Calculated properties

At the GGA-PBE level, CrMnS2 (space group P4/mmm) shows a density of 4.353 g cm⁻³, a mean nearest-neighbour (NN) spacing of 2.531 Å, a cell length a of 3.580 Å, a c lattice constant of 5.092 Å and a mean distance d_avg of the 6 nearest atoms from the S site of 2.536 Å. According to MACE-MPA-0 (machine-learned potential), tetragonal Co1 Ru2 Ta1 (space group P4/mmm) has a lowest optical-branch frequency at the BZ center (negative for an imaginary mode) of 90.92 1/cm. According to GGA-PBEsol, orthorhombic zirconium disulphide (space group Pca21) (uniaxial [100] strain of +1.5%, laterally clamped) has a lowest optical-branch frequency at the BZ center (negative for an imaginary mode) of 86.61 1/cm. According to GGA-PBE, rhombohedral ordered Ge0.5Si3Sn0.5C3 (space group R3m) (ε_[11-20] = -1%, uniaxial) has a mean atomic volume of 12.4 Å^3/atom. At the r²SCAN level, HgMgSeTe (space group Pmm2) shows a lowest optical-branch frequency at the BZ center (negative for an imaginary mode) of 26.60 1/cm. According to r2SCAN+D3(BJ), monoclinic Cl6 Mg2 Zn1 (space group C2/m) (+2% (001) biaxial strain) has a theoretical direct gap E_g,dir of 5.238 eV. At the GGA-PBEsol level, a 2D sheet of ordered ScSbSe1.5Te1.5 (remark: doubtful) shows an ionization potential of 5.37 eV. According to PBE+D3(BJ), hexagonal ordered W0.5Mo0.5S2 (space group P-6m2) (+2% (0001) biaxial strain) has a strain along the (0001) plane normal of -0.649 %. According to DFT-LDA, a sheet of Ti3SnSe8 has a theoretical bandgap of 0.00 eV. According to Stillinger-Weber (force field), Cd6S5Se (space group Cm) (+3% biaxial strain in the (001) plane, other dimensions held) has a strain energy E_s of 19.52 meV per atom and a half-trace of the in-plane stress tensor (compression negative) of 3.922 GPa. According to GGA-PBEsol, monoclinic Au1 Br2 Cl1 Cs1 (space group Cm) (at 0.5 GPa) has a distance from Cl to its farthest first-shell neighbor of 2.365 Å and a relative change in volume ΔV/V_0 of -2.674 %. At the r²SCAN level, monoclinic ordered Cd0.5Hg0.5ClBr (space group P21/m) (ordered P21/m structure with 67% unlike-atom pairs) shows a theoretical bandgap of 2.26 eV. According to MACE-MPA-0 (machine-learned potential), Sc3BiO6 (space group R32) (R3 order with 38% unlike pairs) has an E_form of -3.06 eV atom⁻¹. At the DFT-LDA level, hexagonal ordered Hf0.5Zr0.5N (space group P-6m2) (remark: doubtful: it includes the strain energy of another functional's geometry) shows an E_form of -2.13 eV atom⁻¹. In experiments on unstrained MoN (hexagonal), the density is 9.2 g/cm³ (298 K). In experiments on unstrained MoN (hexagonal, P63mc), a = 5.725, c = 5.608 Å (superstructure cell with doubled axes). At the GGA-PBE level, delta-molybdenum mononitride (space group P63mc) (ε_[0001] = -2%, uniaxial) shows a cell length a of 5.784 Å, a c lattice constant of 5.559 Å, a density of 9.069 g cm⁻³, a mean nearest-neighbour (NN) spacing of 2.142 Å, a min. Mo–1NN distance of 2.130 Å and a distance from Mo to its farthest first-shell neighbor of 2.211 Å. At the DFT-LDA level, trigonal As5 Ga5 In1 Sb1 (space group P3m1) (+2.4% (0001) biaxial strain) shows a mean atomic volume of 24.8 Å^3/atom. At the PET-OMAD-S (machine-learned potential) level, monoclinic ordered Hf0.5Ti0.5O2 (space group C2/m) (ε_[010] = +3%, uniaxial) shows a mean atomic volume of 12.8 Å^3/atom. At the GGA-PBEsol level, orthorhombic Ge1 Nb1 Si1 Ti1 (space group Pmmm) shows a lowest optical-branch frequency at the BZ center (negative for an imaginary mode) of -30.73 1/cm. At the revPBE level, cubic Mn2 Sn1 V1 (space group Fm-3m) (remark: doubtful) shows a theoretical bandgap of 0.00 eV. According to GGA-PBEsol, trigonal Al2 N1 P1 (space group P3m1) (+1% biaxial strain parallel to (0001), zero out-of-plane strain) (remark: without LO-TO splitting) has an ω_max(Γ) of 635 1/cm. At the DFT-LDA level, a 2D sheet of Sn1 Te4 Zr1 shows a work function φ of 5.40 eV. Experimentally, unstrained C (P63/mmc) has a volume of 8.82 Å³/atom (diffraction). At the DFT-LDA level, graphite (carbon) (space group P63/mmc) (+3% (0001) biaxial strain) shows a mean atomic volume of 9.1 Å^3/atom. According to GGA-PBE, orthorhombic Hf1 Si6 Ta2 (space group C222) has a DOS near E_F (about ±0.2 eV) of 0.214 states/eV per atom. At the HSE06@PBE level, a 2D sheet of ordered Mo0.25W0.75S0.5Se1.5 shows a theoretical direct gap E_g,dir of 2.090 eV.